1. In2PbBr6 (R3), Hg dopant on an In site (site 1 of 2), 1 of 8 replaced: DFT-LDA (remark: doubtful: it includes the strain energy of another functional's geometry) substitution energy 1.7 eV
2. Ti3Co2Ga3 (P31m), neutral vacancy on the Ga sublattice, vs. pure elements, 24 atoms/cell: MACE-MPA-0 (machine-learned potential) defect formation energy 2.3 eV
3. Mg2Zn5O7 (C2/m), Ag dopant on a Zn site (site 1 of 3), 1 of 15 replaced: DFT-LDA net spin moment of the cell 0.999 μB, largest spin moment on one atom 0.348 μB
4. GaAlAs2 (P-3m1): optPBE-vdW density of states within about 0.4 eV of the Fermi level 0.376 states/eV per atom
5. Fe4Ir, (110) film, approx. thickness: 9 Å, orientation: {310} (parent cubic basis), substitution: Ru for outermost Fe: HSE06 hybrid DFT density of states within about 0.2 eV of the Fermi level 0.439 states/eV per atom, spin polarisation near the Fermi level -9.29 %, largest spin moment on one atom 3.406 μB
6. Y6Au5Sn (Cmmm), (010) surface, 15.2 Å film: vdW-DF2 density of states within about 0.2 eV of the Fermi level 0.666 states/eV per atom
7. chalcopyrite zinc silicon diarsenide, Au dopant on a Zn site, 1 of 16 replaced: HSE06 hybrid DFT calculated widest gap near the Fermi level 1.427 eV, calculated gap between filled and empty levels 0.000 eV; vs experiment: undoped ZnSiAs2 (chalcopyrite, I-42d): band gap 1.7 eV (300 K, direct)
8. CaLa3Pt2 (Pmc21): PET-OMat-S (machine-learned potential) lowest optical phonon at the zone centre (negative if imaginary) 29.02 cm⁻¹
9. In6GaP4As3 (P1), neutral antisite Ga on the P sublattice (site 1 of 4), supercell size: 28 atoms: GGA-PBEsol calculated gap between filled and empty levels 0.000 eV
10. VRuNiGa(100) slab (I-4m2), thickness t = 3.8 Å: HSE06 hybrid DFT density of states within about 0.2 eV of the Fermi level 0.390 states/eV per atom
11. TiTaSn4 (I4/mcm), vanadium dopant on a Ta site, 1 of 4 replaced: r2SCAN+SOC density of states within about 0.4 eV of the Fermi level 0.591 states/eV per atom
12. La2IrPd (P4/mmm): GGA-PBEsol (remark: without LO-TO splitting) top optical phonon 151 cm-1
13. SrMgRh2Ge2 (P4mm), neutral antisite Rh on the Mg sublattice, vs. pure elements, 24 atoms/cell: HSE06 hybrid DFT (remark: doubtful: it includes the strain energy of another functional's geometry) defect formation energy 0.5 eV
14. Ca5Ag(110) slab (P4/mmm), thickness t = 5.3 Å: r2SCAN meta-GGA mean distance to the nearest neighbour 3.369 Å, distance between the film's outermost nuclei 2.667 Å, shortest distance between two atoms 2.977 Å
15. NiSe2V2O10 (P-1), neutral vacancy on the Se sublattice, supercell size: 30 atoms: GGA-PBEsol calculated gap between filled and empty levels 0.022 eV
16. Cs2Ag2TiS4 (P42/mcm): r2SCAN meta-GGA lattice constant a 6.058 Å, lattice constant c 13.80 Å; vs experiment: a = 6.024, c = 13.566 Å (153 K, X-ray diffraction)
17. dichromium boride (I4/mcm), F dopant on a B site, 1 of 8 replaced: DFT-LDA density of states within about 0.4 eV of the Fermi level 1.014 states/eV per atom
18. Y2Ni6B (Fm-3m): GGA-PBEsol volume 13 Å³/atom
19. Rb6TeSF2 (Fm-3m): HSE06 hybrid DFT density 3.636 g/cm³, mean distance to the nearest neighbour 2.953 Å, lattice constant a 10.91 Å, mean distance from Te to its 12 nearest neighbours 3.857 Å, mean distance from S to its 12 nearest neighbours 3.857 Å
20. Zr5TiZn4 (P4/mmm): PET-OMAD-S (machine-learned potential) (remark: doubtful: it relaxed to a cell whose proportions differ from the given one's by over 8%) lowest optical phonon at the zone centre (negative if imaginary) 53.95 cm⁻¹
21. Ti2Rh (I4/mmm), Sb dopant on a Ti site, 1 of 18 replaced: PET-MAD-S 1.6 (machine-learned potential) substitution energy 0.6 eV
22. BiAlTe3(010) slab (P21/m), thickness t = 4.1 Å: GGA-PBEsol mean distance to the nearest neighbour 2.663 Å, distance between the film's outermost nuclei 3.463 Å, shortest distance between two atoms 2.553 Å
23. Hf2Se (P63/mmc): GGA-PBEsol volume 20 Å³/atom
24. AlGaPSb (Pm): vdW-DF2 volume 27 Å³/atom